Calculated properties

* hexagonal GaB$_{4}$O$_{6}$N (space group P6$_{3}$mc, no. 186): AFQMC on the volume (with the RPA's size correction and r2SCAN's curve) equilibrium volume V$_{0}$ from auxiliary-field QMC 7.81 Å³ per atom, auxiliary-field QMC bulk modulus B 275 GPa
* trigonal AlB$_{3}$O$_{6}$ (space group P$\bar{3}$1m, no. 162): AFQMC on the volume (with the RPA's size correction and r2SCAN+rVV10's curve) equilibrium volume V$_{0}$ from auxiliary-field QMC 7.65 Å³ per atom
* rock salt RbBr (space group Fm$\bar{3}$m, no. 225): AFQMC on the volume (with the RPA's size correction and r2SCAN+rVV10's curve) equilibrium volume V$_{0}$ from auxiliary-field QMC 39.79 Å³ per atom, auxiliary-field QMC bulk modulus B 15 GPa; vs expt.: volume = 40.65 Å³/atom (diffraction), bulk modulus = 13 GPa (NaCl structure, 298 K, adiabatic)
* CsIBr (space group I4/mmm): AFQMC on the volume (with the RPA's size correction and r2SCAN's curve) equilibrium volume V$_{0}$ from auxiliary-field QMC 47.92 Å³ per atom